compound; symmetry; system; theory; remark; E_vac − E_CBM [eV]; observed
ordered Mg₀.₅Zn₀.₅Cl₂; -; Cu_Zn in a sheet, 25% Cu doping; PBE; -; 6.65; -
trigonal Ga₃PAs₂; P3m1, no. 156; (112̄0) facet, 5.9 Å thick film; PBE0@PBE; -; 4.34; -
monoclinic ordered InTe₀.₅Se₀.₂₅S₀.₂₅; Cm, no. 8; freestanding sheet, 1-layer slab; HSE06@PBE; doubtful; 3.97; -
beta-indium monoselenide; -; freestanding sheet, number of layers: 3; HSE06; -; 4.34; InSe (layered, R3m): electron affinity = 4.45 eV (few layers)
zinc-blende cadmium sulfide; F4̄3m, no. 216; (1 1 0) facet, 18.6 Å thick film; PBE; -; 4.57; CdS (P63mc): electron affinity = 4.8 eV (single crystal, photoemission)
MnBi2Te4; R-3m; sheet, 2 layers; LDA; not the ground state; 4.24; -
ordered HfSe₀.₂₅S₁.₇₅; -; freestanding sheet; LDA; -; 5.41; -
zinc-blende mercury selenide; F4̄3m, no. 216; (1 1 0) facet, 20.0 Å thick film; PBE; -; 5.26; -